First-principles data

DFT-r2SCAN gives rhombohedral KScSe2 (space group R-3m, No. 166) a formation energy of -1.89 eV per atom.
r2SCAN+D3(BJ) predicts that tetragonal LiZn2AlSe4 (space group I-4, No. 82) has a formation energy of -1.03 eV per atom.
optPBE-vdW gives triclinic LiCdBO3 (space group P-1, No. 2) (remark: doubtful: it includes the strain energy of another functional's geometry) a formation energy of -2.13 eV per atom.
DFT (LDA) gives tetragonal SnMo2CGe2 (space group I-4m2, No. 119) a formation energy of 0.45 eV per atom.
DFT-r2SCAN gives ScHfC2 (space group P63/mmc) a formation energy of -0.74 eV per atom.
DFT-PBEsol predicts that tetragonal Hf4PtRh (space group P4/mmm, No. 123) has a formation energy of -0.67 eV per atom.
DFT-PBEsol gives CaAl2Si2-type BaMg2As2 a formation energy of -0.96 eV per atom.
DFT (LDA) predicts that hexagonal TiNiIn (space group P-62m, No. 189) (remark: doubtful: it includes the strain energy of another functional's geometry) has a formation energy of -0.33 eV per atom.
MS1 gives Zn3MoO6 (space group R-3) (remark: doubtful: it includes the strain energy of another functional's geometry) a formation energy of -1.53 eV per atom.
DFT-PBEsol gives Ti3RePd2 (space group P4/mmm) a formation energy of -0.53 eV per atom.
SCAN predicts that Al3BP2As2 (space group Pmm2) (remark: doubtful: it includes the strain energy of another functional's geometry) has a formation energy of -0.40 eV per atom.
DFT-PBEsol gives orthorhombic Ru2RhNiAl4 (space group Pmm2, No. 25) a formation energy of -0.80 eV per atom.
GAM predicts that Hg3ZnS4 (space group I-42m) has a formation energy of -0.13 eV per atom.
vdW-DF-cx gives monoclinic ordered InAs0.5Sb0.5 (space group Cm, No. 8) a formation energy of -0.12 eV per atom.
DFT-r2SCAN gives tetragonal CsKMg2Sb2 (space group P4mm, No. 99) a formation energy of -0.73 eV per atom.
RPA@r2SCAN gives hexagonal CeIr (space group P6_3/mmc, No. 194) (remark: doubtful: it includes the strain energy of another functional's geometry) a formation energy of -0.77 eV per atom.
HSE06+D3(BJ) gives monoclinic Pt4TeS3Se4 (space group Cm, No. 8) (remark: doubtful: it relaxed to a cell whose proportions differ from the given one's by over 8%) a formation energy of -0.48 eV per atom.
BEEF-vdW predicts that orthorhombic YAg (space group Cmcm, No. 63) has a formation energy of -0.27 eV per atom. Experiment gives YAg (Pm-3m) a formation enthalpy of -53.6 kJ/mol.
MACE-MPA-0 (machine-learned potential) gives trigonal CaMg5As4 (space group P-3m1, No. 164) a formation energy of -0.77 eV per atom.
PET-OMAD-S (machine-learned potential) gives Cd4STe3 (space group Amm2) a formation energy of -0.41 eV per atom.
SevenNet-0 (machine-learned potential) predicts that cubic Ba2CdSbO6 (space group Fm-3m, No. 225) has a formation energy of -1.92 eV per atom.
DFT-r2SCAN gives Sc2HfPt3 (space group Immm) a formation energy of -1.29 eV per atom.
GAM predicts that monoclinic HfGe3O8 (space group P2/m, No. 10) has a formation energy of -1.81 eV per atom.
PET-OMat-S (machine-learned potential) gives orthorhombic NbW2C2N (space group Amm2, No. 38) a formation energy of -0.41 eV per atom.